{"compound": "B2 AgZn", "observed": "C44 = 54.8 GPa (ultrasonic pulse-echo data of Matsuo 1980)", "method": "WC", "elastic stiffness coefficient c44 [GPa]": 63.94, "Hill-averaged Poisson ratio": 0.393}
{"compound": "tetragonal Cs₂LiBiI₆", "space_group": "No. 123", "method": "PET-OMat-S (machine-learned potential)", "elastic stiffness coefficient c44 [GPa]": 1.93}